Computed values

When tetragonal SiS2 is calculated with HSE06@PBE, the calculated minimum direct band gap is 4.430 eV.
We ran DFT (PBE) on LaLuO3 in Pnma and found that its calculated minimum direct band gap is 4.538 eV. As measured, it has an optical gap of 5.6 eV (at an unstated temperature, on a single crystal).
When the (11-20) surface of AgGaNBr in R3m (6.6 Å film) is calculated with DFT (r2SCAN), the calculated minimum direct band gap is 1.198 eV.
We ran HSE06@PBE on the (110) surface of 3C-SiC in F-43m (20.0 Å film, hydrogen-capped) and found that its calculated minimum direct band gap is 2.521 eV. In experiments on bulk SiC (cubic, F-43m), the smallest direct gap is 6.0 eV (300 K).
When an atomically thin sheet of BiSbSeTe2 in R3m, rhombohedral (3L) is calculated with optB88-vdW, the calculated minimum direct band gap is 0.412 eV.
We ran DFT (PBE) on GaAlS3(100) in C2/m, monoclinic (d_slab = 15.1 Å) and found that its calculated minimum direct band gap is 1.672 eV.
We ran HSE06@PBE on InCl in Cmcm and found that its calculated minimum direct band gap is 1.800 eV.
When Si(110) (H-terminated 11.5 Å slab) is calculated with DFT-LDA, the calculated minimum direct band gap is 0.864 eV. Measurements on bulk Si (crystalline silicon, Fd-3m) find a smallest direct gap of 3.35 eV (E0' transition).
We ran DFT (PBEsol) on ordered Si0.5Sn0.5(0001) in R-3m, rhombohedral (H-terminated 20.6 Å slab) and found that its calculated minimum direct band gap is 0.531 eV.
When CdCl2(001) in Pnnm, orthorhombic (d_slab = 7.8 Å) is calculated with DFT (PBEsol), the calculated minimum direct band gap is 2.929 eV. Measurements on bulk CdCl2 (R-3m) find a band gap of 6.4 eV (single crystal, near-normal-incidence reflectance).
When a (110)-oriented film of InP (about 8 Å thick, with antimony in place of the outermost phosphorus) is calculated with DFT (r2SCAN), the calculated minimum direct band gap is 0.930 eV.
When β-Ge3N4(0001) (d_slab = 6.2 Å) is calculated with HSE06@PBE, the calculated minimum direct band gap is 2.114 eV.
We ran DFT (PBE) on anatase TiO2(110) (d_slab = 4.0 Å) and found that its calculated minimum direct band gap is 1.848 eV. Measurements on bulk TiO2 (anatase, I41/amd) find a smallest direct gap of 3.98 eV (experiment quoted from earlier work).
When BaCdSbF in P4/nmm, tetragonal is calculated with RPBE, the calculated minimum direct band gap is 0.365 eV.
When Ta2O5 in Cmmm is calculated with DFT (PBE), the calculated minimum direct band gap is 2.835 eV. Experimentally, Ta2O5 (Amm2) has a band gap of 4.0 eV (powder, diffuse reflectance).
When α-cristobalite SiO2(100) in P41212, tetragonal (d_slab = 10.0 Å) is calculated with hybrid DFT (HSE06), the calculated minimum direct band gap is 3.862 eV. Measurements on bulk SiO2 (P42/mnm) find an optical gap of 8.75 eV (single crystal, 290 K, optical absorption threshold).
When ordered In0.5Ga0.5P(100) in Pmn21, orthorhombic (d_slab = 6.0 Å) is calculated with DFT (PBEsol), the calculated minimum direct band gap is 0.601 eV. Experiment gives bulk In0.5Ga0.5P (alloy, F-43m) a band gap of 1.9 eV (298 K, direct, random alloy (disordered Ga/In)).
When an atomically thin sheet of BiInSe2Te in R3m, rhombohedral (3L) is calculated with DFT (PBEsol), the calculated minimum direct band gap is 0.950 eV.
When GaAl2P3 in I-4m2, tetragonal is calculated with DFT (PBEsol), the calculated minimum direct band gap is 1.726 eV.
We ran hybrid DFT (HSE06) on the (001) surface of anatase HfO2 in I41/amd (13.2 Å film) and found that its calculated minimum direct band gap is 5.182 eV. Experimentally, bulk HfO2 (monoclinic, P21/c) has a smallest direct gap of 5.61 eV (powder, 300 K, diffuse reflectance).
We ran rev-vdW-DF2 on a sheet of 3R-WS2 in R3m (3 layers) and found that its calculated minimum direct band gap is 1.759 eV. In the lab, bulk WS2 (3R, R3m) shows a smallest direct gap of 2.06 eV (77 K, A exciton transition energy, exciton binding not added).
When AlOCl in Pmmn, orthorhombic is calculated with r2SCAN+D3(BJ), the calculated minimum direct band gap is 7.032 eV.
We ran DFT (PBE) on w-BN(11-20) in P63mc, hexagonal (d_slab = 5.1 Å) and found that its calculated minimum direct band gap is 3.939 eV. In experiments on BN (hexagonal (layered), P63/mmc), the smallest direct gap is 6.42 eV (film, 300 K, photocurrent excitation spectroscopy).
When NaHS(001) in P21/m, monoclinic (d_slab = 11.6 Å) is calculated with DFT (PBEsol), the calculated minimum direct band gap is 3.182 eV.
When Ga3P2As in Imm2 is calculated with GLLB-SC, the calculated minimum direct band gap is 2.308 eV.
We ran RPBE on ordered Ge0.5Si0.5O2(001) in C2, monoclinic (d_slab = 6.3 Å) and found that its calculated minimum direct band gap is 3.308 eV.
When Ga3NAs2(11-20) in P3m1, trigonal (d_slab = 3.7 Å) is calculated with PBEsol+D3(BJ), the calculated minimum direct band gap is 2.185 eV.
When GaAsP2 in Cm, monoclinic is calculated with PBE0@PBE, the calculated minimum direct band gap is 1.347 eV.
When ScAlO3(11-20) in R3c, rhombohedral (d_slab = 7.5 Å) is calculated with DFT-LDA, the calculated minimum direct band gap is 3.734 eV.
When HfZrS2Se2 in Cm is calculated with LAK, the calculated minimum direct band gap is 0.954 eV.
We ran HSE06@PBE on alpha-LiGaO2 and found that its calculated minimum direct band gap is 5.920 eV. In the lab, LiGaO2 (Pna21) shows an optical gap of 5.6 eV (at an unstated temperature, on a sample made by ion exchange).
When a sheet of WMoS2Se2 in Cm (1 layer) is calculated with DFT-LDA, the calculated minimum direct band gap is 1.739 eV. Measurements on WMoS2Se2 (alloy, P63/mmc) find an optical gap of 1.74 eV (nanostructure, UV-Vis absorbance).